According to DFT-r2SCAN, GeO₂ (Cc) has a density of 3.580 g/cm³, a mean distance to the nearest neighbour of 1.740 Å, a lattice constant a of 5.126 Å, a lattice constant b of 8.880 Å, a lattice constant c of 8.534 Å and a β of the conventional cell of 91.80 °. Experimentally, GeO2 (amorphous) has a density of 3.64 g/cm³.
According to DFT-PBEsol, CuAu-ordered GaInSb2 (P-4m2) has a density of 5.628 g/cm³, a mean distance to the nearest neighbour of 2.707 Å, a lattice constant a of 4.468 Å, a lattice constant c of 6.326 Å and a mean distance from the In site to its 4 nearest neighbours of 2.801 Å.
At the DFT-PBEsol level, cubic Laves phase LuAl₂ (Fd-3m) shows a density of 6.736 g/cm³, a mean distance to the nearest neighbour of 2.868 Å, a lattice constant a of 7.672 Å and a mean distance from the Lu site to its 16 nearest neighbours of 3.216 Å. In experiments on it, the density is 6.552 g/cm³ (X-ray density) and a = 7.742 Å (powder XRD).
According to DFT-PBEsol, zincblende CdTe (+3.6% biaxial strain in the (001) plane) has a density of 5.692 g/cm³, a mean distance to the nearest neighbour of 2.838 Å, a shortest distance from Te to its first shell of neighbours of 2.838 Å, a longest distance from Te to its first shell of neighbours of 2.838 Å and a strain normal to the (001) plane of -5.040 %. As measured, unstrained CdTe (cubic, F-43m) has a density of 5.86 g/cm³.
According to DFT-PBEsol, LiZn₃ (P6₃/mmc) has a density of 6.252 g/cm³, a mean distance to the nearest neighbour of 2.650 Å, a lattice constant a of 5.379 Å, a lattice constant c of 4.306 Å, a mean distance from Li to its 12 nearest neighbours of 2.670 Å and a mean distance from Zn to its 12 nearest neighbours of 2.673 Å.
At the DFT-PBEsol level, NaYSe2 (R-3m) shows a density of 4.489 g/cm³, a mean distance to the nearest neighbour of 2.885 Å, a lattice constant a of 4.087 Å, a lattice constant c of 20.70 Å and a mean distance from the Y site to its 6 nearest neighbours of 2.845 Å. In the lab, NaYSe2 (R-3m) shows a = 4.118, c = 20.82 Å (NaFeO2 type).
At the DFT-r2SCAN level, RbSe₃Cl (R3m) shows a density of 3.499 g/cm³, a mean distance to the nearest neighbour of 2.675 Å, a lattice constant a of 7.614 Å, a lattice constant c of 10.14 Å and a mean distance from the Se site to its first shell of neighbours of 2.404 Å.
At the DFT-PBEsol level, NbAs (P6₃/mmc) shows a density of 8.046 g/cm³, a mean distance to the nearest neighbour of 2.619 Å, a lattice constant a of 3.389 Å, a lattice constant c of 6.966 Å and a mean distance from the As site to its 6 nearest neighbours of 2.619 Å. As measured, NbAs (tetragonal, I41md) has a density of 7.93 g/cm³.